Simulation summary

Task: estimate the DFT-r2SCAN result for the (103) surface of ZrVMo [Imma].
Answer: work function 3.69 eV

Task: estimate the DFT-r2SCAN result for the (10-12) surface of CoRu3 [P-6m2].
Answer: surface energy 2.85 J/m²

Task: estimate the r2SCAN+rVV10 result for the (001) surface of anorpiment (arsenious sulfide).
Answer: ionization potential 5.79 eV

Task: estimate the the RPA on formation and cohesion (on r2SCAN's orbitals) result for MgAl2SiN4 [Pmn2_1].
Answer: formation energy by the RPA -1.46 eV per atom and cohesive energy by the RPA 5.38 eV per atom

Task: estimate the r2SCAN+DMFT at 600 K with a fixed double counting, paramagnetic result for D03 Fe3Ga (double counting: fixed, bands: r2scan, kelvin: 600).
Answer: paramagnet's gap by DMFT 0.0 eV, paramagnet's largest lasting local moment along one axis by DMFT 2.32 μB and largest instantaneous local moment along one axis by DMFT 2.62 μB

Task: estimate the DFT-r2SCAN result for LiAl5S8 [F-43m].
Answer: shear modulus 43 GPa and Young's modulus 110 GPa

Q: What does DFT-HSE06 give for M'-yttrium orthotantalate?
A: The computed least direct gap is 6.12 eV.
As measured, YTaO4 (C2/c) has a band gap of 5.0 eV (transmittance).

Q: What does DFT-HSE06 give for Li2Cd2O3 [C2/m]?
A: The computed band gap is 1.64 eV.